Calculated properties

A two-dimensional structure of Mo2S3Se (+0.5% biaxial strain in its plane) was studied in HSE06@PBE, where its calculated bandgap equals 2.21 eV. Within PET-OMAD-S (machine-learned potential), CuAu-ordered InGaSb2 is found to have a mean atomic volume of 31.5 Å3/atom. Within GGA-PBEsol, Al4AsSb3 in R3m, No. 160 (+1% biaxial strain in the (0001) plane) is found to have a unit cell dimension a of 4.313 angstrom, a cell length c of 41.63 angstrom, a crystal density of 4.071 g/cm3, a mean nearest-neighbour (NN) spacing of 2.597 angstrom, a shortest Al nearest-neighbour distance of 2.468 angstrom and a longest center-to-vertex distance in the Al coordination polyhedron of 2.664 angstrom. MgZnAl4O8 in F-43m, No. 216 was studied in GGA-PBE, where its frequency of the lowest Γ-point optical mode (negative values denote imaginary frequencies) equals 197.8 cm⁻¹. Within r²SCAN, Ba2SnPbO6 in P4/mmm, No. 123 is found to have a unit cell dimension a of 4.215 angstrom, a cell length c of 8.445 angstrom, a crystal density of 7.711 g/cm3, a mean nearest-neighbour (NN) spacing of 2.255 angstrom, a shortest Ba nearest-neighbour distance of 2.949 angstrom and a longest center-to-vertex distance in the Ba coordination polyhedron of 3.017 angstrom. Within HSE06@PBE, Ca5Ga2As6 in Pbam, No. 55 (at 2 GPa) is found to have a calculated bandgap of 0.75 eV. rock-salt SrTe in Fm-3m (+3% biaxial strain in the (001) plane, other dimensions held) was studied in GGA-PBEsol, where its mean nearest-neighbour (NN) spacing equals 3.307 angstrom, its shortest Sr nearest-neighbour distance equals 3.307 angstrom and its longest center-to-vertex distance in the Sr coordination polyhedron equals 3.406 angstrom. Within GGA-PBE, GaVC2 in P6_3mc, No. 186 is found to have a directionally averaged hole effective mass (harmonic mean) of 0.526 m_0. AuInSbCl in R3m, No. 160 (at 1.5 GPa) was studied in vdW-DF, where its mean atomic volume equals 28.9 Å3/atom. Co5Ga3GeSi in Cmcm was studied in GGA-PBE, where its mean atomic volume equals 12.7 Å3/atom. Experiment gives Ni3Al (Pm-3m) an ordered moment of 0.075 μB (cubic Cu3Au type (L1_2), for Ni, magnetisation). Within LDA, L12 Ni3Al is found to have an average DOS within approximately ±0.2 eV of the Fermi level of 0.938 states/eV per atom, an average Fermi velocity of 2.321 10⁵ m/s, a spin polarisation of the electronic states near the Fermi level of -36.97 % and a maximum atom-resolved spin moment of 0.211 μ_B. CoAuIn3 in P3m1, No. 156 was studied in LDA, where its crystal density equals 10.67 g/cm3, its mean nearest-neighbour (NN) spacing equals 2.664 angstrom, its unit cell dimension a equals 4.448 angstrom, its cell length c equals 5.452 angstrom and its average distance from the In site to the atoms in its nearest-neighbour shell equals 2.861 angstrom. Within GGA-PBE, a sheet of W2MoS6 (remark: doubtful) is found to have a directionally averaged hole effective mass (harmonic mean) of 2.374 m_0. Within r²SCAN, GeSiO4 in C2 is found to have a calculated bandgap of 4.91 eV. ZrGeO4 in P4/nbm was studied in MS2 (remark: doubtful), where its directionally averaged hole effective mass (harmonic mean) equals 2.671 m_0. TaInS2 in P-6m2, No. 187 (+0.5% uniaxial strain along [1-100]) was studied in GGA-PBEsol, where its unit cell dimension a equals 3.285 angstrom, its cell length c equals 8.700 angstrom, its crystal density equals 7.372 g/cm3, its mean nearest-neighbour (NN) spacing equals 2.537 angstrom, its shortest In nearest-neighbour distance equals 2.791 angstrom and its longest center-to-vertex distance in the In coordination polyhedron equals 2.791 angstrom.